{"formula": "Mg2Cd2Se3Te", "sg": "P3m1", "xc": "DFT (LDA)", "formation energy [eV/atom]": -0.80}
{"formula": "cubic Ba2PbSnO6", "sg": "Fm-3m", "xc": "DFT (PBEsol)", "formation energy [eV/atom]": -2.06}
{"formula": "MnNi2In", "sg": "Fm-3m", "xc": "PW91", "formation energy [eV/atom]": -0.09, "observed": "formation enthalpy -97.99 kJ/mol (298 K, direct reaction calorimetry)"}
{"formula": "monoclinic Ga2AlAs2Sb", "sg": "Cm", "xc": "DFT (LDA)", "formation energy [eV/atom]": -0.28}
{"formula": "tetragonal Nb2Al3Co3", "sg": "P-4m2", "xc": "DFT (PBEsol)", "formation energy [eV/atom]": -0.21}
{"formula": "hexagonal TaNbC2", "sg": "P-6m2", "xc": "DFT (PBEsol)", "formation energy [eV/atom]": -0.45}
{"formula": "tetragonal ScNbGa2", "sg": "P4/mmm", "xc": "PET-OMat-S (machine-learned potential)", "formation energy [eV/atom]": -0.40}
{"formula": "hexagonal NbSiC2", "sg": "P6_3mc", "xc": "DFT (PBE)", "formation energy [eV/atom]": 0.10}